DFT results

B-tantalum pentoxide (C2/c) ((001)-plane biaxial strain: -1.2%) was studied in r2SCAN meta-GGA, where its strain energy equals 3.506 meV per atom and its mean in-plane stress (negative in compression) equals -3.623 GPa.

MnAgP (P-62m) was studied in r2SCAN meta-GGA (remark: not the ground state), where its density of states within about 0.2 eV of the Fermi energy equals 0.366 states/eV per atom, its spin polarization near E_F equals -42.58 % and its largest on-site spin moment equals 4.320 Bohr magnetons.

luzonite-type Ga3InP4 (P-43m) was studied in PBE+D3, where its enthalpy of formation equals -0.4 eV per atom.

Li6ZnCl8 (Fm-3m) was studied in DFT-LDA (remark: doubtful: it includes the strain energy of another functional's geometry), where its enthalpy of formation equals -1.9 eV per atom.

CdZnS2 (P3m1) (P3m1 order with 25% unlike pairs) was studied in Stillinger-Weber (force field), where its V/N equals 22 Å^3/atom.

Within DFT (PBEsol), TaNbP2 (C2) is found to have an enthalpy of formation of -1.1 eV per atom.

TaWMoN3 (P3m1) ((0001)-plane biaxial strain: -1%) was studied in PET-MAD-S 1.6 (machine-learned potential), where its V/N equals 10 Å^3/atom.

YGa3 (Pm-3m) was studied in LAK, where its density of states within about 0.2 eV of the Fermi energy equals 0.386 states/eV per atom.

BaHg (Pm-3m) (-1% biaxial strain in the (001) plane) was studied in PET-OMat-S (machine-learned potential) (remark: without LO-TO splitting), where its highest Γ-point phonon frequency equals 66 1/cm.

SnWO5 (I4mm) was studied in vdW-DF (remark: doubtful), where its direction-averaged hole mass m_h (harmonic mean) equals 1.704 mₑ.

Within DFT (PBEsol), epsilon-TiH2 (I4/mmm) (+1% biaxial strain in the (110) plane, other dimensions held) is found to have a nearest-neighbor distance averaged over all atoms of 1.908 angstrom, a minimum distance from H to its nearest neighbors of 1.908 angstrom and a longest center-to-vertex distance in the H coordination polyhedron of 2.269 angstrom.

ScPb2SbO6 (P4/mmm) (pressure: 8 GPa) was studied in r2SCANh, where its computed minimum direct band gap equals 3.381 eV.

Within MACE-MPA-0 (machine-learned potential), Ni3Cu3Sn2 (R-3m) (pressure: 7.5 GPa) is found to have a V/N of 13 Å^3/atom.

Within r2SCAN meta-GGA, SnPbHf2O6 (Amm2) ((010)-plane biaxial strain: +1%) is found to have a longest center-to-vertex distance in the Sn coordination polyhedron of 2.158 angstrom and a (010) out-of-plane strain of -0.759 %.

Within DFT-LDA, SiGe (R-3m) is found to have a bulk modulus B of 85 GPa.

MgAlPO5 (P21/c) was studied in PET-OMat-S (machine-learned potential) (remark: without LO-TO splitting), where its highest Γ-point phonon frequency equals 1140 1/cm.

3C-silicon carbide was studied in PET-OMAD-S (machine-learned potential) (remark: doubtful: it includes the strain energy of another functional's geometry), where its relative energy E_rel (reference: Pmm2 structure) equals -1046 meV per atom.

TiVO4 (P-421m) (uniaxial strain ε = -1.5% along [110]) was studied in DFT (PBEsol), where its density of states within about 0.4 eV of the Fermi energy equals 0.384 states/eV per atom, its spin polarization near E_F equals 82.49 %, its largest on-site spin moment equals 0.787 Bohr magnetons, its strain energy equals 2.636 meV per atom and its longitudinal stress in uniaxial tension (+) or compression (−) equals -5.759 GPa.

Within DFT (PBE), Ga5AlN6 (P3m1) is found to have a unit-cell parameter a of 3.203 angstrom, a cell parameter along the c axis of 15.63 angstrom, a density ρ of 5.496 g/cm3, a nearest-neighbor distance averaged over all atoms of 1.950 angstrom, a minimum distance from N to its nearest neighbors of 1.906 angstrom and a longest center-to-vertex distance in the N coordination polyhedron of 1.982 angstrom.

Within DFT (PBEsol), cubic BaZrO3 (Pm-3m) (-1% uniaxial strain along [111]) is found to have a strain energy of 1.024 meV per atom and a longitudinal stress in uniaxial tension (+) or compression (−) of -2.244 GPa.

CsLiTe2 (P63/mmc) (pressure: 1.5 GPa) was studied in SevenNet-0+D3(BJ) (machine-learned potential) (remark: doubtful: it relaxed to a cell whose proportions differ from the given one's by over 8%), where its V/N equals 34 Å^3/atom.

Within SevenNet-0 (machine-learned potential), GeSi2N4 (Imma) ((001)-plane biaxial strain: +1.6%) is found to have a strain energy of 5.719 meV per atom and a mean in-plane stress (negative in compression) of 6.190 GPa.

Within PET-OMAD-S (machine-learned potential), GeSi3 (R3m) (pressure: 4 GPa) (remark: without LO-TO splitting) is found to have a highest Γ-point phonon frequency of 513 1/cm. In the lab, Si0.75Ge0.25 (diamond-type random alloy, Fd-3m) shows a highest zone-centre phonon of 502 cm⁻¹ (film, 300 K, Raman scattering).

Within DFT (PBEsol), YB6 (yttrium hexaboride) (Pm-3m) is found to have a V/N of 10 Å^3/atom.